Calculated properties

Ca₂SnSb (Amm2, no. 38), +0.8% biaxial strain in the (010) plane
functional: PBEsol
volume per atom: 29 Å^3/atom

LaPtSb (P-6m2, no. 187)
functional: PBEsol
volume per atom: 25 Å^3/atom

rhombohedral In₂O₃
functional: PBE
volume per atom: 13 Å^3/atom
experimental value: volume = 12.61 Å³/atom (diffraction)

LiCuGa₂S₄ (C2, no. 5)
functional: PBEsol
volume per atom: 19 Å^3/atom

wurtzite CdS
functional: LDA
volume per atom: 24 Å^3/atom
experimental value: volume = 25.12 Å³/atom (diffraction)

Ba2ZrSnO6 (Fm-3m)
functional: PBEsol
volume per atom: 14 Å^3/atom

LaPd₂Sb₂ (P4/nmm, no. 129), -0.5% biaxial strain in the (100) plane
functional: r²SCAN
volume per atom: 23 Å^3/atom

YNi₄B (P6/mmm, no. 191)
functional: PBE
volume per atom: 12 Å^3/atom

Rb₂NaFeF₆ (Fm-3m, no. 225)
functional: PBE+U
volume per atom: 16 Å^3/atom
experimental value: volume = 15.15 Å³/atom (293 K, diffraction)

ZrPtSe₄ (P2/c, no. 13)
functional: PBE+D3(BJ)
volume per atom: 23 Å^3/atom

NaYAsBr (R3m, no. 160), at 6 GPa
functional: LDA
volume per atom: 22 Å^3/atom

Ag5Cl4Br (C2/m)
functional: PBEsol
volume per atom: 21 Å^3/atom

MgAg₂ (Cmcm, no. 63), at 4 GPa
functional: WC
remark: doubtful: it relaxed to a cell whose proportions differ from the given one's by over 8%
volume per atom: 17 Å^3/atom

PbSiP2 (P3m1)
functional: SevenNet-l3i5+D3(BJ) (machine-learned potential)
volume per atom: 25 Å^3/atom

MnFe2Ni3 (C2/m), -2% uniaxial strain along [100]
functional: MEAM (force field)
volume per atom: 11 Å^3/atom

AlCl₃ (C2/m, no. 12)
functional: PBE+D3
volume per atom: 23 Å^3/atom
experimental value: volume = 22.09 Å³/atom (diffraction)

LiHgC₁₂ (P6/mmm, no. 191)
functional: r²SCAN
remark: doubtful: it relaxed to a cell whose proportions differ from the given one's by over 8%
volume per atom: 12 Å^3/atom

L12 Fe3Pt (Pm-3m), -2% uniaxial strain along [001]
functional: MEAM (force field)
volume per atom: 13 Å^3/atom
experimental value: unstrained Fe3Pt (Pm-3m): volume = 12.97 Å³/atom (diffraction)

ZrMoS₄ (P-6m2, no. 187)
functional: GFN1-xTB (tight binding)
remark: doubtful: it relaxed to a cell whose proportions differ from the given one's by over 8%
volume per atom: 19 Å^3/atom

SrTiO₃ (P4mm, no. 99)
functional: PBEsol
volume per atom: 12 Å^3/atom
experimental value: SrTiO3 (Pm-3m): volume = 11.85 Å³/atom (diffraction)

inverse spinel Mg₂SnO₄ (Imma, no. 74)
functional: r²SCAN
volume per atom: 12 Å^3/atom

ordered Hf₀.₅Zr₀.₅Se₂ (C2/m, no. 12), +1% biaxial strain in the (100) plane
functional: rev-vdW-DF2
volume per atom: 26 Å^3/atom

K₂BiNbO₆ (Pmm2, no. 25)
functional: r²SCAN
volume per atom: 14 Å^3/atom

simple cubic Sn
functional: SCAN
volume per atom: 28 Å^3/atom
experimental value: Sn (I41/amd): volume = 27.06 Å³/atom (298 K, diffraction)